Computed values

Li3Ni3MnO8 in C2/m, no. 12 | DFT (r2SCAN) (remark: the magnetic order is undecided) | largest atomic moment: 2.45 μB | magnetisation: 0.17 T | lead of parallel spins over the best other order: -43 meV per magnetic atom
MnVF6 in R-3, no. 148 | r²SCAN+U | largest atomic moment: 4.21 μB | magnetisation: 0.00 T | lead of parallel spins over the best other order: -3 meV per magnetic atom
CrTi2O5 in Pmma, no. 51 | r²SCAN+U | largest atomic moment: 2.87 μB | magnetisation: 0.00 T | lead of parallel spins over the best other order: -186 meV per magnetic atom
Cs4TlMnS4 in I222, no. 23 | DFT (PBE) | largest atomic moment: 3.71 μB | magnetisation: 0.12 T | lead of parallel spins over the best other order: 0.0 meV per magnetic atom
GdSiTe3 in C2/m, no. 12 | r²SCAN+rVV10 | largest atomic moment: 7.05 μB | magnetisation: 0.00 T | lead of parallel spins over the best other order: -0.8 meV per magnetic atom
EuMgGa in Pnma, no. 62 | DFT (PBE) | largest atomic moment: 6.78 μB | magnetisation: 0.00 T | size of the spin polarisation at Fermi level: 0.0 % | lead of parallel spins over the best other order: -7 meV per magnetic atom
Y3Mn5O12 in Pm, no. 6 | DFT (r2SCAN) (remark: the magnetic order is undecided) | largest atomic moment: 3.31 μB | magnetisation: 0.20 T | lead of parallel spins over the best other order: -52 meV per magnetic atom
AgGdO2 in R-3m | DFT (r2SCAN) | largest atomic moment: 6.86 μB | magnetisation: 0.00 T | lead of parallel spins over the best other order: -4.5 meV per magnetic atom
BeMnF4 in I-42m, no. 121 | r²SCAN+U | largest atomic moment: 4.33 μB | magnetisation: 0.00 T | lead of parallel spins over the best other order: -10 meV per magnetic atom
TaCo3 in P6_3/mmc, no. 194 | DFT (r2SCAN) (remark: the magnetic order is undecided) | largest atomic moment: 0.85 μB | size of the spin polarisation at Fermi level: 90 %
CsFe2N2 in I4/mmm, no. 139 | DFT (r2SCAN) | largest atomic moment: 2.52 μB | magnetisation: 0.00 T | size of the spin polarisation at Fermi level: 0.0 % | lead of parallel spins over the best other order: -328 meV per magnetic atom
LuFeGa5 in P4/mmm, no. 123 | DFT (r2SCAN) | largest atomic moment: 2.02 μB | magnetisation: 0.00 T | size of the spin polarisation at Fermi level: 0.0 % | lead of parallel spins over the best other order: -212 meV per magnetic atom
Li10Mn8Ni9Ge9 in I-4m2, no. 119 | DFT (r2SCAN) | largest atomic moment: 3.75 μB | magnetisation: 0.83 T | size of the spin polarisation at Fermi level: 31 % | lead of parallel spins over the best other order: 76 meV per magnetic atom
Cu4NiO5 in C2 | DFT (r2SCAN) | largest atomic moment: 1.54 μB | magnetisation: 0.00 T
CeThBr7 in R3m, no. 160 | r²SCAN+U (remark: the magnetic order is undecided) | largest atomic moment: 1.00 μB | magnetisation: 0.01 T | lead of parallel spins over the best other order: 0.0 meV per magnetic atom
Gd3Fe2Co9Ni4 in P6/mmm | DFT (r2SCAN) | largest atomic moment: 7.29 μB | magnetisation: 0.01 T | size of the spin polarisation at Fermi level: 66 % | lead of parallel spins over the best other order: -55 meV per magnetic atom
TcMn6Ir6 in P4/m, no. 83 | DFT (r2SCAN) | largest atomic moment: 3.48 μB | magnetisation: 0.00 T | size of the spin polarisation at Fermi level: 0.0 % | lead of parallel spins over the best other order: -190 meV per magnetic atom
LaCo3B2 in P6/mmm, no. 191 | DFT (r2SCAN) | largest atomic moment: 0.72 μB | magnetisation: 0.07 T | size of the spin polarisation at Fermi level: 8 % | lead of parallel spins over the best other order: -17 meV per magnetic atom
FeO in Cmcm | r²SCAN+U | largest atomic moment: 3.44 μB | magnetisation: 0.00 T | lead of parallel spins over the best other order: -36 meV per magnetic atom; vs lab value: FeO (Fm-3m): ordered moment = 4.03 μB (for Fe, for the composition Fe₀.₉₉O, at 8 K, by neutron diffraction, on a powder)
Na2CoF4 in Fd-3m, no. 227 | r²SCAN+U | largest atomic moment: 2.55 μB | magnetisation: 0.00 T | lead of parallel spins over the best other order: -1 meV per magnetic atom
SrTiF4 in I4_1/amd, no. 141 | DFT (r2SCAN) | largest atomic moment: 1.50 μB | magnetisation: 0.29 T | lead of parallel spins over the best other order: 2 meV per magnetic atom
FeCoRhGe in F-43m, no. 216 | DFT (r2SCAN) | largest atomic moment: 3.27 μB | magnetisation: 1.29 T | size of the spin polarisation at Fermi level: 44 % | lead of parallel spins over the best other order: 98 meV per magnetic atom
Cs2KGdH6 in Fm-3m | DFT (PBE) | largest atomic moment: 6.76 μB | magnetisation: 0.35 T | lead of parallel spins over the best other order: 0.0 meV per magnetic atom
Mn2Ni2AuSn2 in P-4m2, no. 115 | DFT (r2SCAN) | largest atomic moment: 4.00 μB | magnetisation: 0.85 T | size of the spin polarisation at Fermi level: 23 % | lead of parallel spins over the best other order: 66 meV per magnetic atom